First-principles data

crystal; space group; system; method; result; measured
Nb₂SrSe₄; P2₁2₁2₁; -; r2SCAN+rVV10; atomic volume 24 Å³/atom; -
CoNi9; Cmcm; -; r2SCAN meta-GGA; compression modulus 217 GPa; -
InMnRu₂; I4/mmm; -; r2SCAN meta-GGA; "ρ_calc 9.74 g/cc; cohesive energy per atom 4.57 eV per atom; Fermi-level density of states 0.497 per eV per atom"; -
Pb6YTe7; R-3; (3-2-12) surface; r2SCAN+rVV10; work function φ 3.4 eV; -
RuLa₂; Pnma; -; r2SCAN meta-GGA; atomic volume 28 Å³/atom; -
Al₃InP₄; Pmn2₁; -; HSE06 hybrid DFT; computed energy band gap 2.4 eV; -
CoMn2O6; P-31m; -; r2SCAN+U+rVV10; atomic volume 10 Å³/atom; -
Sc2BiSe; R-3m; -; r2SCAN meta-GGA; computed energy band gap 0.0 eV; -
Au₂WTa₂C₂; R3m; -; r2SCAN meta-GGA; atomic volume 14 Å³/atom; -
Cu2S; P43212; -; r2SCANh; "computed smallest valence-to-conduction band separation at the same k-point 1.70 eV; ρ_calc 6.00 g/cc; formation energy with respect to competing phases 10 meV/atom"; "density 5.93 g/cm³ (tetragonal, quenched high-pressure form, specific gravity); Cu2S (monoclinic low chalcocite, P21/c): smallest direct gap 1.47 eV (nanostructure, film, UV-visible reflectance)"
Zn₂Mg₅O₇(311) surface; C2/m; -; r2SCAN meta-GGA; valence band maximum below the vacuum level 5.3 eV; -
ZnFe₃C; Pm3̄m; -; OFR2; E_f 0.0 eV per atom; -
VTi₁₅La₁₅SrTl₁₆O₆₄; P4mm; -; r2SCAN+U+rVV10; magnetic moment 0.0 Bohr magnetons per atom; -
RhInCs₂Te₂Se₂; R3̄m; -; r2SCAN+rVV10; E_f -0.9 eV per atom; -
Ti2TaNbC4; P63mc; -; r2SCAN meta-GGA; E_f -0.8 eV per atom; -
PdCs₂Te₂; C2/m; -; HSEsol; "computed smallest valence-to-conduction band separation at the same k-point 2.04 eV; computed E_gap with SO coupling 1.15 eV; ρ_calc 5.65 g/cc; formation energy with respect to competing phases -22 meV/atom"; -
Al₂MgNa₄GeO₈; Pc; -; HSE06 hybrid DFT; "computed smallest valence-to-conduction band separation at the same k-point 5.18 eV; computed E_gap with SO coupling 5.10 eV"; -
Ga₂BeSiN₄; Pna2₁; -; HSE06 hybrid DFT; computed smallest valence-to-conduction band separation at the same k-point 4.98 eV; -
HoSc3Se; Pbcm; -; r2SCAN meta-GGA; "ρ_calc 5.06 g/cc; formation energy with respect to competing phases 27 meV/atom; Fermi-level density of states 0.62 per eV per atom"; -
AgLiKSbSe₄; I4̄; -; r2SCAN+rVV10; compression modulus 28 GPa; -
SnHf₃C₂ MAX phase; -; -; r2SCAN meta-GGA; magnetic moment 0.0 Bohr magnetons per atom; -
BiAsO₃; Pna2₁; -; HSE06 hybrid DFT; computed energy band gap 4.0 eV; -
Al₂CdSiP₄; Cmc2₁; -; r2SCAN meta-GGA; magnetic moment 0.0 Bohr magnetons per atom; -
Pt₄Ru; P4/nmm; -; r2SCAN meta-GGA; "modulus of rigidity 83 GPa; tensile modulus 228 GPa"; -
lithium zirconate; Cmcm; -; HSE06 hybrid DFT; computed energy band gap 4.6 eV; Li2ZrO3 (C2/c): smallest direct gap 5.5 eV (powder, UV-vis diffuse reflectance)
Nb₂Si; Pnma; -; r2SCAN meta-GGA; average energy of a set of vacancies 2.48 eV; -
Al₂GeO₅(001) surface; C2/c; -; r2SCAN meta-GGA; specific surface energy 1.7 J/m2; -
ScYS₃(001) surface; Pnma; -; r2SCAN+rVV10; specific surface energy 1.0 J/m2; -
V₈Sc₁₂C₁₉; P2/m; -; r2SCAN meta-GGA; atomic volume 11 Å³/atom; -
HfZr2Ge; P42/n; (111) surface; DFT (PBEsol); work function φ 3.9 eV; -
In₁₅CdAg₁₅EuSe₁₆S₁₆; P1; -; HSE06 hybrid DFT; computed energy band gap 1.1 eV; -
YIr4B4; P42/n; -; r2SCAN meta-GGA; E_f -0.6 eV per atom; -